Calculated properties

r2SCANh run on double perovskite Ba₂NiWO₆ finished: computed direct gap Eg^dir = 4.26 eV; vs measured: band gap = 3.2 eV (powder, UV-visible diffuse reflectance)
HSEsol run on NaYbS2 (space group R-3m) finished: computed direct gap Eg^dir = 2.16 eV
MS2 run on BaAl₄Se₇ (space group Pc) finished: computed direct gap Eg^dir = 2.98 eV
HSE run on RbPb₂Br₅ (space group I4/mcm) finished: computed direct gap Eg^dir = 4.18 eV; vs measured: optical gap = 3.42 eV (polarized optical absorption edge)